Computed values

Q: What does HSE06 give for monoclinic Cs₅F₄Cl [C2/m, monoclinic]?
A: The unit cell dimension a is 14.60 Å, the lattice constant b is 4.390 Å, the cell parameter along the c axis is 11.05 Å, the volumetric mass density is 4.158 g/cm^3, the mean nearest-neighbour (NN) spacing is 3.027 Å and the cell angle beta (conventional cell) is 118.9 degrees.

Task: estimate the HSE06+D3(BJ) result for triclinic Ag₂Au₂Br₃Cl₅ [P1, triclinic].
Answer: reciprocal of the direction-averaged inverse hole effective mass 1.198 m₀ and mixing energy relative to AgAuCl₄ and AgAuBr₄ in the C2/c structure 1.487 meV atom⁻¹

Task: estimate the revTPSS result for orthorhombic Zr₂WN₃ [Immm, orthorhombic].
Answer: density of states within about 0.2 eV of the Fermi energy 0.384 states/eV per atom

Task: estimate the PET-OMat-S (machine-learned potential) result for hexagonal ZrCuSn [P6₃mc, hexagonal].
Answer: isotropic shear modulus μ (Hill approximation) 61.12 GPa, E_VRH 152.8 GPa, elastic stiffness c11 187.6 GPa, elastic stiffness c12 72.79 GPa, elastic stiffness c13 65.10 GPa and elastic stiffness c33 143.9 GPa

Task: estimate the r2SCAN+rVV10 result for AlB2N3 [Cm] (-2% uniaxial strain along [100]).
Answer: longest Al–neighbour distance in the first coordination sphere 1.898 Å and average Poisson strain 0.143 %

Task: estimate the LDA result for AlN [F-43m] (+3.6% shear strain between [001] and [110]) (remark: without LO-TO splitting).
Answer: highest optical phonon frequency at Γ 677 1/cm
When AlN (F-43m) is measured, the highest zone-centre phonon is 646 cm⁻¹ (film, infrared spectroscopic ellipsometry).

Q: What does HSE06 give for trigonal SrHfP₂O₈ [P3̄, trigonal]?
A: The E_f is -2.96 eV atom⁻¹.

Q: What does PBEsol give for monoclinic Na₂PbGeSe₄ [Cm, monoclinic] (+1.5% biaxial strain in the (010) plane) (remark: without LO-TO splitting)?
A: The highest optical phonon frequency at Γ is 262 1/cm.

Q: What does PBEsol give for B2NP [P-4m2] (at 8 GPa)?
A: The calculated lowest direct bandgap is 0.224 eV.

Q: What does r2SCAN give for monoclinic CsKAgSb [P2₁/m, monoclinic] (-2.4% biaxial strain in the (001) plane) (remark: without LO-TO splitting)?
A: The highest optical phonon frequency at Γ is 193 1/cm.

Task: estimate the PBEsol result for TiCu2Sn [P4/mmm].
Answer: density of states within about 0.2 eV of the Fermi energy 0.721 states/eV per atom, average vF 3.273 10⁵ m/s, direction-averaged ωp 4.168 eV, free-carrier plasma energy in the ab plane 4.100 eV, unscreened plasma frequency along c 4.301 eV and mean ρ0 × λ over crystal directions 10.64 10⁻¹⁶ Ω m²

Task: estimate the PBEsol result for tetragonal ZnTaN₂ [I4₁/amd, tetragonal].
Answer: density of states within about 0.2 eV of the Fermi energy 0.229 states/eV per atom, isotropic shear modulus μ (Hill approximation) 126.6 GPa, E_VRH 328.4 GPa, elastic stiffness c11 543.7 GPa, elastic stiffness c12 225.1 GPa and elastic stiffness c13 139.1 GPa

Q: What does HSE06 give for monoclinic Ru₂RhCo [P2/m, monoclinic]?
A: The average vF is 6.196 10⁵ m/s.

Task: estimate the PBEsol result for monoclinic Mn₆Bi₃Se₂S [C2/m, monoclinic] (remark: not the ground state).
Answer: volume 18.6 Å3/atom

Task: estimate the RPA@r2SCAN result for cubic Li₆PO₅I [F4̄3m, cubic].
Answer: E_f -2.30 eV atom⁻¹

Q: What does mTASK give for zinc-blende magnesium telluride (+1.6% uniaxial strain along [001])?
A: The calculated VBM–CBM gap is 4.82 eV.
Experimentally, unstrained MgTe (zincblende, F-43m) has a band gap of 3.4 eV (direct, low temperature).